Calculated properties

Crystal; Symmetry; Case; measured; Functional; Remark; Result
GeC; P63/mmc; -; -; r²SCAN+D3(BJ); -; V/N 16.2 A^3/atom
trigonal InGa4AlP6; #156; -; -; PBEsol; -; calculated minimum direct band gap 0.954 eV
Al2InGa3As6; P31m; +1.6% biaxial strain in the (0001) plane; -; r2SCAN; -; lowest q = 0 optical phonon frequency ν_opt (minus sign if imaginary) 59.60 1/cm
diamond cubic elemental tin; -; -; Sn (β (white tin), body-centred tetragonal, I41/amd): melting point 232 °C, or 505 K; r2SCAN; -; m.p. 765.6 K
Ta3Ge4Si2; C2; +0.75% shear strain between [010] and [001]; -; PET-OMat-S (machine-learned potential); -; "strain-induced change in total energy 0.244 meV per atom; tangential stress 0.702 GPa"
LiMnO2; C2/m; at 10 GPa; "LiMnO2 (C2/m): a = 5.439, b = 2.809, c = 5.388 Å (neutron powder diffraction, on the paper's own axes); LiMnO2 (orthorhombic, Pmmn) at ambient pressure: density 4.2 g/cm³"; PBEsol; -; "length of lattice vector a 5.227 angstrom; b-axis lattice constant 2.767 angstrom; c-axis length 5.586 angstrom; density 4.632 g/cm³; average nearest-neighbour interatomic distance 1.935 angstrom; mean bond length between the Mn site and its 4 nearest neighbours 1.901 angstrom"
tetragonal SrZrO3; I4/mcm; -1% uniaxial strain along [110]; "unstrained SrZrO3 (tetragonal perovskite, I4/mcm): density 5.3 g/cm³ (1173 K, theoretical density); unstrained SrZrO3 (tetragonal, I4/mcm): a = 5.85, c = 8.295 Å (high-temperature form, above 900 C)"; PBE; -; "length of lattice vector a 5.785 angstrom; c-axis length 8.416 angstrom; density 5.350 g/cm³; average nearest-neighbour interatomic distance 2.204 angstrom; shortest O nearest-neighbour distance 2.092 angstrom; longest O–neighbour distance in the first coordination sphere 2.111 angstrom"
monoclinic W2Mo3; #12; ε_[001] = -1%, uniaxial; -; r2SCAN; -; V/N 15.8 A^3/atom
Pb2RuSnO6; P4/mmm; -; -; r2SCAN; -; total magnetic moment per atom 0.21 μB/atom
tetragonal B3P2As; #119; uniaxial strain ∥ [100]: +1%, transverse dimensions constant; -; r2SCAN; without LO-TO splitting; maximum zone-center phonon frequency (no LO-TO splitting) 785 1/cm
trigonal Sn4Ge7Si; #156; -1.6% (0001) biaxial strain; -; GFN1-xTB (tight binding); -; V/N 26.2 A^3/atom
Ba2ZrTiO6; P4/mmm; +2% biaxial strain in the (110) plane, other dimensions held; -; r2SCAN; doubtful; harmonic mean of the directional hole effective masses 1.406 m₀
ScBN2; P3m1; -; -; MACE-MPA-0 (machine-learned potential); -; enthalpy of formation -0.81 eV/atom
MgZnO2; P3m1; +1% biaxial strain in the (0001) plane; -; MACE-MPA-0 (machine-learned potential); -; V/N 12.4 A^3/atom
orthorhombic CaPbTi2O6; #25; -; -; PBEsol; -; enthalpy of formation -2.83 eV/atom
tetragonal KLaSn2O6; #123; -; -; SevenNet-l3i5 (machine-learned potential); -; lowest q = 0 optical phonon frequency ν_opt (minus sign if imaginary) 38.61 1/cm